Computed values

| Crystal | Space group | System | Functional | Result | expt. |
|---|---|---|---|---|---|
| PdIn | R-3m | - | r²SCAN+rVV10 | average volume per atom 17.9 Å³/atom | - |
| NiSi2 | Fm-3m | - | GGA-PBEsol | elastic modulus C44 76.15 GPa | - |
| Al2 Ga1 Sc1 Se6 | R3, No. 146 | - | r2SCAN meta-GGA | hole effective mass mh* harmonically averaged over directions 0.859 m_0 | - |
| Cu1 Ni2 Sn1 | F-43m, No. 216 | at 8 GPa | GGA-PBEsol | average volume per atom 12.5 Å³/atom | Cu1 Ni2 Sn1 (Fm-3m) at ambient pressure: volume = 13.05 Å³/atom (diffraction) |
| Mo1 N4 Nb2 Ti1 | P3m1, No. 156 | +1% biaxial strain in the (11-20) plane | GGA-PBEsol | average volume per atom 10.3 Å³/atom | - |
| Ruddlesden–Popper Sr3Ti2O7 | I4/mmm, No. 139 | - | r²SCAN+SOC | hole effective mass mh* harmonically averaged over directions 1.422 m_0 | - |
| ordered Ga0.5Al0.5N | P3m1, No. 156 | P3m1 order with 38% unlike pairs | SevenNet-0 (machine-learned potential) | formation energy from the elements -0.99 eV atom⁻¹ | - |
| GeSi11 | C222 | - | GGA-PBEsol | formation energy from the elements 0.19 eV atom⁻¹ | - |
| Fe1 O3 Tl1 | R-3c, No. 167 | -2% biaxial strain in the (10-10) plane | GGA-PBE | net magnetization 0.59 μB per atom | - |
| C2 Co2 La1 | I4/mmm, No. 139 | - | GGA-PBEsol | density 7.850 g/cc; average distance from each atom to its closest neighbor 2.131 Å; a 3.344 Å; lattice parameter c 10.62 Å; average nearest-neighbor distance at the 4-coordinate C site 1.939 Å | - |
| Hf1 O4 Si1 | F-43m, No. 216 | - | GGA-PBE | density 3.185 g/cc; average distance from each atom to its closest neighbor 1.685 Å; a 8.264 Å; average nearest-neighbor distance at the 4-coordinate Hf site 1.945 Å | Hf1 O4 Si1 (hafnon, I41/amd): density = 6.976 g/cm³ (X-ray) |
| NaHgAs | P4/nmm | - | PBE+D3(BJ) | formation energy from the elements -0.21 eV atom⁻¹ | - |